{"compound": "Ni₇Ir", "space_group": "Fm3̄m", "system": "+3% uniaxial strain along [001], other dimensions held", "method": "r2SCAN", "magnetization M [μB per atom]": 0.74}
{"compound": "In₃Au₃Ni₃Co", "space_group": "P3m1", "method": "r2SCAN", "magnetization M [μB per atom]": 0.15}
{"compound": "InZnEu", "space_group": "Imm2", "system": "-0.8% biaxial strain in the (001) plane", "lab value": "unstrained InZnEu (alloy, Imma): saturation moment per atom = 2.333 μB (in a saturating field, 5 K, magnetisation)", "method": "HSE06", "magnetization M [μB per atom]": 2.39}
{"compound": "MnLaNP", "space_group": "P4/nmm", "method": "PBEsol+SOC", "magnetization M [μB per atom]": 0.36}
{"compound": "AlNiTlF₆", "space_group": "P312", "method": "HSE06", "magnetization M [μB per atom]": 0.22}
{"compound": "PdMn₂Cr", "space_group": "Fm3̄m", "method": "HSE06", "remark": "doubtful", "magnetization M [μB per atom]": 1.29}
{"compound": "CoFeV₂", "space_group": "P4/mmm", "method": "rMS-RPBEl", "magnetization M [μB per atom]": 0.67}
{"compound": "anti-ThCr2Si2-type BiGd₂O₂", "system": "+4.5% shear strain between [100] and [001]", "method": "BEEF-vdW", "magnetization M [μB per atom]": 2.79}
{"compound": "FeCrV", "space_group": "P4/nmm", "method": "PBEsol", "magnetization M [μB per atom]": 0.46}
{"compound": "SnMnNaO₄", "space_group": "Cmcm", "method": "r2SCAN", "magnetization M [μB per atom]": 0.57}
{"compound": "Ce2CuRh5B2", "space_group": "I4/mmm", "method": "PBEsol", "magnetization M [μB per atom]": 0.04}
{"compound": "PtFe₂", "space_group": "P3̄m1", "method": "WC", "magnetization M [μB per atom]": 2.00}
{"compound": "FeRh₄La₂P₃", "space_group": "P4̄m2", "method": "PBEsol", "magnetization M [μB per atom]": 0.29}
{"compound": "TiGaInScO₆", "space_group": "R3", "method": "HSE06", "magnetization M [μB per atom]": 0.10}
{"compound": "Cr5Ge3C", "space_group": "P63/mcm", "system": "-2.4% uniaxial strain along [0001]", "method": "r2SCAN", "magnetization M [μB per atom]": 0.76}
{"compound": "TiY₃O", "space_group": "Pm3̄m", "method": "AM05", "magnetization M [μB per atom]": 0.16}
{"compound": "Pd₇Pt₃Fe₂", "space_group": "C2/m", "method": "LDA", "magnetization M [μB per atom]": 0.74}
{"compound": "C₁₀H₂₄Cu₂N₄O₈", "space_group": "P1̄", "system": "at 8 GPa", "method": "r2SCAN+D3(BJ)+SOC", "remark": "not the ground state", "magnetization M [μB per atom]": 0.04}
{"compound": "FeCsI₂Br", "space_group": "C2/m", "system": "spins parallel", "method": "r2SCAN", "magnetization M [μB per atom]": 0.80}
{"compound": "Cu₂Au₈Mn", "space_group": "C2/m", "system": "+0.75% biaxial strain in the (100) plane", "method": "HSE06", "magnetization M [μB per atom]": 0.40}
{"compound": "Ti₂ScBaO₆", "space_group": "P4/mmm", "method": "PBEsol", "magnetization M [μB per atom]": 0.02}
{"compound": "SnVO₄", "space_group": "I4₁md", "system": "spins up-up-down-down", "method": "r2SCAN", "magnetization M [μB per atom]": 0.00}
{"compound": "VO2", "space_group": "Pbcn", "method": "TASK", "magnetization M [μB per atom]": 0.33}
{"compound": "C15 ZrFe2", "space_group": "Fd-3m", "lab value": "saturation moment per atom = 1.03 μB (MgCu2 type)", "method": "r2SCAN+SOC", "magnetization M [μB per atom]": 1.19}
{"compound": "L12 Ni₃Pt", "lab value": "saturation moment per atom = 0.38 μB (Cu3Au type (L1_2), ordered, annealed, ordered; extrapolated to 0 K)", "method": "PBEsol", "magnetization M [μB per atom]": 0.59}
{"compound": "Al₂Co₃Si", "space_group": "P4/mmm", "system": "spins alternating (100) planes", "method": "PBEsol", "magnetization M [μB per atom]": 0.00}
{"compound": "Cu₃Ti", "space_group": "Pm3̄m", "method": "HSE03", "magnetization M [μB per atom]": 0.64}
{"compound": "Al₆MnLa", "space_group": "P4/mmm", "system": "spins alternating (110) planes", "method": "r2SCAN", "magnetization M [μB per atom]": 0.00}
{"compound": "Mg₃CuO₄", "space_group": "R3̄m", "system": "on the lattice of CdMg3O4", "method": "HSE06", "magnetization M [μB per atom]": 0.12}
{"compound": "Ni₃Fe", "space_group": "P4/mmm", "lab value": "Ni3Fe (Pm-3m): saturation moment per atom = 1.183 μB (magnetic induction)", "method": "r2SCAN", "remark": "not the ground state", "magnetization M [μB per atom]": 0.17}
{"compound": "OsRbBr₆", "space_group": "R3̄m", "system": "at 1 GPa", "method": "LDA", "magnetization M [μB per atom]": 0.30}
{"compound": "Sn₂Rh₂U", "space_group": "I4/mmm", "method": "PBEsol+SOC", "remark": "not the ground state", "magnetization M [μB per atom]": 0.00}